{"formula": "CaAg2NpS4", "sg": "I-4m2", "xc": "r²SCAN", "volume [Å³ per atom]": 22}
{"formula": "monoclinic C6H10BF4N3O2", "sg": "P2_1", "xc": "r2SCAN+rVV10", "volume [Å³ per atom]": 8, "measured": "volume = 8.96 Å³/atom (293 K, diffraction)"}
{"formula": "orthorhombic HfTi3N", "sg": "Pmn2_1", "xc": "r²SCAN", "volume [Å³ per atom]": 16}
{"formula": "Pd2SnGe", "sg": "Pmc21", "xc": "r²SCAN", "volume [Å³ per atom]": 18}
{"formula": "rhombohedral Ag6Zn2Ga3", "sg": "R-3m", "xc": "r²SCAN", "volume [Å³ per atom]": 17}
{"formula": "Ba2GdAlTe5", "sg": "P-1", "xc": "r2SCAN+rVV10", "volume [Å³ per atom]": 36}
{"formula": "tetragonal Fr2AgNiF6", "sg": "I4/mmm", "xc": "r2SCAN+U", "volume [Å³ per atom]": 17}
{"formula": "tetragonal V2NiAu", "sg": "P4/mmm", "xc": "r²SCAN", "volume [Å³ per atom]": 14}